ScSbS3, sheet by rSCAN (remark: doubtful: it includes the strain energy of another functional's geometry) -> E_form -1.16 eV atom⁻¹
Ge3Si3N8 [P-6, hexagonal], (0001) in-plane biaxial strain of +1% by PET-OMat-S+D3(BJ) (machine-learned potential) -> energy relative to the unstrained structure 3.139 meV per atom, mean in-plane stress (negative in compression) 4.422 GPa
Al2Re [P-3m1, trigonal] by DFT-r2SCAN -> computed bandgap energy 0.00 eV
Tl6SiGeF14 [Cmmm, orthorhombic], (100) in-plane biaxial strain of -1.2% by DFT-r2SCAN -> electron effective mass m* 0.48 mₑ
TaNbMo2 [C2/m, monoclinic] by PET-OMat-S (machine-learned potential) -> V/N 16.9 Å3/atom
Sn2S3Se [Imm2, orthorhombic], -2.4% uniaxial deformation along [100] by DFT-r2SCAN (remark: doubtful) -> directional harmonic mean hole mass ⟨1/m_h*⟩⁻¹ 0.515 mₑ
Sc3GaAlN5 [I4mm, tetragonal], (001) in-plane biaxial strain of +0.75% by MACE-MPA-0+D3(BJ) (machine-learned potential) -> energy relative to the unstrained structure 1.354 meV per atom, mean in-plane stress (negative in compression) 2.737 GPa
Cu5NiSn2 [Pm, monoclinic] by DFT-PBEsol -> length of lattice vector a 4.678 Å, b 4.285 Å, lattice parameter c 5.403 Å, crystal density 9.410 g/cc, average nearest-neighbour interatomic distance 2.578 Å, lattice angle β of the conventional cell 90.03 deg
Ba2RuTaO6 [Fm-3m, cubic] by vdW-DF-C09 -> lowest ω_opt(Γ) (< 0 if imaginary) 129.9 cm⁻¹
YCrO4 [I4_1/a, tetragonal], (001) in-plane biaxial strain of -1% by DFT-PBE -> length of lattice vector a 4.989 Å, lattice parameter c 11.46 Å, crystal density 4.773 g/cc, average nearest-neighbour interatomic distance 1.819 Å, shortest center-to-vertex distance in the Y coordination polyhedron 2.327 Å, maximum first-shell Y–neighbour separation r_max 2.425 Å [measured: unstrained YCrO4 (I41/a): a = 5, c = 11.259 Å (synchrotron powder XRD)]
MnSeTe [P21/c], +2.4% uniaxial strain along [001] by DFT-PBE -> density of states N(E) averaged over approximately E_F ± 0.4 eV 0.637 states/eV per atom, spin polarization ratio near the Fermi energy 11.37 %, highest spin moment of any atom 3.438 Bohr magnetons
GaAlP2 [P3m1, trigonal], +1% [0001] uniaxial strain, lateral dimensions fixed by PBE+D3(BJ) -> directional harmonic mean hole mass ⟨1/m_h*⟩⁻¹ 0.320 mₑ, energy relative to the unstrained structure 1.106 meV per atom, uniaxial normal stress (compression negative) 1.797 GPa
AgIn [P3m1] by DFT-r2SCAN (remark: doubtful) -> density of states N(E) averaged over approximately E_F ± 0.2 eV 0.301 states/eV per atom
K2AuAs [Cmcm, orthorhombic], (001) in-plane biaxial strain of +2% by HSE06@PBE -> computed E_g (direct) 1.631 eV
CsRbYTlCl6 [F-43m, cubic] by PET-MAD-S 1.6 (machine-learned potential) -> V/N 36.4 Å3/atom
AuSn [Pnma, orthorhombic] by PET-MAD-S 1.6 (machine-learned potential) -> V/N 22.3 Å3/atom [measured: AuSn (P63/mmc): volume 22.35 Å³/atom (diffraction)]
VCr3C4 [Pmmm, orthorhombic] by DFT-PBEsol -> magnetic moment per atom 0.33 μB/atom
Re4S5Se3 [Pm] by r2SCAN+rVV10 -> computed bandgap energy 0.00 eV
HfZrV2Si2Ge2 [Pmm2], -1.5% uniaxial strain along [001] by PET-OMAD-S (machine-learned potential) -> V/N 15.8 Å3/atom
TiNbAl6 [P4/mmm, tetragonal] by DFT-PBEsol -> V/N 15.6 Å3/atom
Cs3LuBr6 [Fm-3m, cubic] by DFT-PBEsol -> V/N 44.0 Å3/atom
Sr2ZrGeS6 [P-3m1, trigonal], 4.5 GPa by PET-OMAD-S (machine-learned potential) -> V/N 20.5 Å3/atom
MoC [P6_3/mmc, hexagonal] by PW91+SOC -> density of states N(E) averaged over approximately E_F ± 0.2 eV 0.330 states/eV per atom
PtZnSeTe [P4/mmm, tetragonal], +2.4% uniaxial deformation along [110] by DFT-PBEsol -> V/N 20.1 Å3/atom